With vdW-DF3-opt2, we obtain for Sr6GeO8 in Fm-3m a calculated band gap of 1.5 eV.
With r2SCAN+rVV10, we obtain for MnPtBr6 in R-3 a calculated band gap of 1.0 eV.
With evGW@r2SCAN, we obtain for Ba3Sc2Cu2O5S2 in I4/mmm (-1.5% uniaxial deformation along [001]) a calculated band gap of 3.2 eV. Experiment gives unstrained Ba3Sc2Cu2O5S2 (I4/mmm) a band gap of 3.27 eV (powder, diffuse reflectance).
Calculations on WTi2Pt in P4/mmm with r2SCAN yield a calculated band gap of 0.0 eV.
With HSE06, we obtain for Zn3Cd2In2S8 in F222 ((001) in-plane biaxial strain of -3.6%, no out-of-plane cell relaxation) a calculated band gap of 2.5 eV.
With HSE06, we obtain for Ge2STe in Cm (+1% biaxial strain in the (001) plane, other dimensions held) a calculated band gap of 1.0 eV.
Calculations on BaZnTe2O7 in Ama2 (-2% biaxial strain parallel to (001)) with r2SCAN yield a calculated band gap of 2.5 eV.
Calculations on BaMgAl3 in I-4m2 (using the BaMgGa3 cell parameters) with HISS yield a calculated band gap of 0.0 eV.